Calculated properties

1T-CrTe2 (P-3m1), sheet, 2 layers | r2SCAN+rVV10 | DOS within ~0.2 eV of E_F: 0.468 states/eV per atom | spin polarization near the Fermi level: 34.08 % | highest spin moment of any atom: 2.957 Bohr magnetons
titanium chromium nitride (Ti2CrN3) (P-3m1, No. 164), (10-10) slab, d_slab = 5.1 Å | DFT-PBEsol | theoretical E_g: 0.00 eV
alpha-quartz silica(0001) surface (P3_221, No. 154), d_slab = 9.1 Å | DFT-PBEsol | average nearest-neighbor distance ⟨d_NN⟩: 1.592 Å | separation of the film's two opposite outermost atomic planes: 8.155 Å | smallest interatomic separation: 1.520 Å
intermetallic Pd2Ni3(001) surface (Immm, No. 71), d_slab = 6.6 Å | MEAM (force field) | γ_surf: 1.82 J/m^2
cobalt hafnium silicide (Co2HfSi2) (I4/mmm, No. 139) | DFT-PBEsol | V/N: 12.9 Å^3/atom
WGeSi (C2/m, No. 12) | DFT-PBEsol | V/N: 14.2 Å^3/atom
InGa3As3Sb (Cm) | DFT-PBEsol | V/N: 25.5 Å^3/atom
Ti3CN2 (P2_1/m, No. 11) | WC | DOS within ~0.4 eV of E_F: 0.344 states/eV per atom
Li4Au2SiSn (R3m) | AM05 | DOS within ~0.4 eV of E_F: 0.245 states/eV per atom
SrCaPCl (P4/mmm), (110) surface, 6.1 Å film | rSCAN | theoretical smallest valence-to-conduction band gap at the same k-point: 1.510 eV
α-germanium selenide (Pnma, No. 62), atomically thin sheet, number of layers: 1 | rev-vdW-DF2 | average nearest-neighbor distance ⟨d_NN⟩: 2.539 Å | out-of-plane distance between the outermost atoms: 2.603 Å | lattice parameter a: 3.958 Å | b-axis lattice constant: 4.231 Å
LuAP (R3c, No. 161) | DFT-PBE | ΔH_f: -3.24 eV/atom
FePTe3 (C2/m) | rVV10 | ΔH_f: 0.04 eV/atom
zinc metastannate(001) surface (C2/m, No. 12), d_slab = 18.0 Å | DFT-PBE | ionization potential: 7.55 eV
Cd2NF(11-20) surface (R-3m, No. 166), d_slab = 5.2 Å | PET-MAD-S 1.6 (machine-learned potential) | γ_surf: 1.16 J/m^2
intermetallic WRh3(0001) surface (P6_3/mmc, No. 194), d_slab = 4.3 Å | DFT-PBEsol | average nearest-neighbor distance ⟨d_NN⟩: 2.511 Å | separation of the film's two opposite outermost atomic planes: 2.146 Å | smallest interatomic separation: 2.511 Å
GaInSeTe, neutral gallium antisite on the tellurium site in a sheet, 36-atom supercell, elemental reference states | SevenNet-l3i5 (machine-learned potential) | energy of formation: 1.38 eV
ScLaSi2O7 (C2, No. 5), nitrogen dopant on an oxygen site (site 3 of 4), N doping level: 14.3% | DFT-HSE06 (remark: doubtful) | theoretical largest energy gap near the Fermi level: 2.755 eV
rock-salt InN (Fm-3m) | DFT-PBEsol | ΔH_f: 0.16 eV/atom [expt.: InN (P63mc): formation enthalpy = -17 kJ/mol, or -0.0881 eV/atom]
WZ aluminum arsenide, neutral aluminum vacancy, simulation box of 48 atoms | DFT (LDA) | theoretical largest energy gap near the Fermi level: 1.423 eV | theoretical HOMO-LUMO energy gap ΔE_HL: 0.000 eV [expt.: undoped AlAs (F-43m): band gap = 2.16 eV]
Cr2Nb2CN(110) surface (P4mm, No. 99), d_slab = 8.5 Å | RPBE (remark: doubtful) | WF: 3.94 eV
magnesium mercury indium sulfide (MgHgIn4S8) (F-43m, No. 216), gold dopant on a mercury site, on 1 of 4 sublattice sites | r2SCAN+rVV10 | M_tot per cell: 0.980 Bohr magnetons | highest spin moment of any atom: 0.189 Bohr magnetons
ordered Hf0.2Ti0.8N (R-3m, No. 166), lead dopant on a hafnium site, on 1 of 4 sublattice sites | DFT-r2SCAN | DOS within ~0.4 eV of E_F: 0.381 states/eV per atom
tetradymite-type Sb2SeTe2, atomically thin sheet, 3 ML | DFT-HSE06 | electron affinity (EA): 4.33 eV
Cu2ZnSnSe4 (I-42m), neutral Cu-on-Sn antisite, 32-atom cell, from the pure elements | MACE-MPA-0 (machine-learned potential) | energy of formation: 1.13 eV
tantalum pentoxide(010) surface (Pmmn, No. 59), d_slab = 6.5 Å | DFT-r2SCAN | electron affinity (EA): 3.50 eV [expt.: Ta2O5 (phase not stated): electron affinity = 3.3 eV]
hafnium tin tungsten oxide (HfSnW2O10) (Cm, No. 8) | DFT-r2SCAN (remark: doubtful: it includes the strain energy of another functional's geometry) | ΔH_mix relative to SnWO5 (Pm) and HfWO5 (Pm): -17.47 meV/atom
intermetallic WCu5(10-10) surface (P6_322, No. 182), d_slab = 11.6 Å | SCAN | theoretical E_g: 0.00 eV
beta-lithium phosphate | MACE-MPA-0+D3(BJ) (machine-learned potential) | V/N: 9.7 Å^3/atom [expt.: volume = 9.72 Å³/atom (diffraction)]
SiC (R-3m), (11-20) surface, 13.9 Å film | DFT-HSE06 (remark: doubtful: the step to a band edge, which was taken from another method's bands, may not hold here) | theoretical smallest valence-to-conduction band gap at the same k-point: 0.211 eV [expt.: bulk SiC (3C, F-43m): smallest direct gap = 6.0 eV (298 K)]
VSiC2(11-20) surface (R3m, No. 160), d_slab = 9.3 Å | DFT-PBEsol | γ_surf: 2.31 J/m^2
ordered WSe1.75Te0.25 (P3m1, No. 156), antimony dopant on a selenium site (site 7 of 7), on 1 of 21 sublattice sites | r2SCAN+rVV10 | lattice parameter a: 3.346 Å | lattice constant c: 26.56 Å | average distance from the dopant site to its 3 nearest neighbors: 2.737 Å | atomic volume change ΔΩ/Ω_0: 0.573 %